{"compound": "tetragonal Al5Ni3Ru3Ta", "space_group": "P4mm, no. 99", "method": "GGA-PBEsol", "lattice constant a [Å]": 3.003, "c-axis lattice parameter [Å]": 17.25}
{"compound": "monoclinic NiHf2Si2", "space_group": "C2/m, no. 12", "method": "HSE06 hybrid DFT", "computed band-gap energy [eV]": 0.00}
{"compound": "(1 1 1) cubic GaTi3 surface", "space_group": "Pm-3m, no. 221", "system": "9.2 Å film", "method": "DFT-LDA", "density of electronic states g(E) within roughly 0.2 eV on either side of the Fermi level [states/eV per atom]": 1.567}
{"compound": "orthorhombic Co2LaAsN", "space_group": "Cmcm, no. 63", "method": "r2SCAN meta-GGA", "total magnetic moment per atom [μB/atom]": 0.62}
{"compound": "PtPd9Bi2", "space_group": "P4/mmm", "system": "neutral Pd vacancy (site 3 of 4), 24-atom cell", "method": "GGA-PBEsol", "density of electronic states g(E) within roughly 0.4 eV on either side of the Fermi level [states/eV per atom]": 0.974}
{"compound": "tetragonal Pt2Pd4HfSc", "space_group": "P-4m2, no. 115", "method": "HSE06 hybrid DFT", "density of electronic states g(E) within roughly 0.4 eV on either side of the Fermi level [states/eV per atom]": 0.304}
{"compound": "Co2PtNi2Al3", "space_group": "Cmmm", "system": "neutral Ni-on-Pt antisite, 32-atom cell", "method": "mBEEF", "density of electronic states g(E) within roughly 0.4 eV on either side of the Fermi level [states/eV per atom]": 0.803}
{"compound": "A15 IrCr3", "system": "tungsten-for-iridium substitution, 1 in 8", "method": "r2SCAN+rVV10", "density of electronic states g(E) within roughly 0.4 eV on either side of the Fermi level [states/eV per atom]": 1.218}
{"compound": "monoclinic Al8RuOs2Fe", "space_group": "Pm, no. 6", "method": "GGA-PBEsol", "heat of formation [eV atom⁻¹]": -0.43}
{"compound": "VGe2", "space_group": "P6222", "system": "(11-20) surface, 4.0 Å film", "method": "r2SCAN meta-GGA", "density of electronic states g(E) within roughly 0.2 eV on either side of the Fermi level [states/eV per atom]": 0.637}
{"compound": "Ti5WCo4", "space_group": "P4/mmm", "system": "(101) surface, 11.8 Å film", "method": "r2SCAN+rVV10", "work function φ [eV]": 4.25}
{"compound": "tetragonal strontium orthostannate", "space_group": "P42/ncm, no. 138", "method": "TM", "computed largest energy gap near the Fermi level [eV]": 3.095, "computed occupied-unoccupied gap [eV]": 3.095, "observed": "Sr2SnO4 (Cmce): optical gap = 4.6 eV (roughly, at an unstated temperature, by optical absorption)"}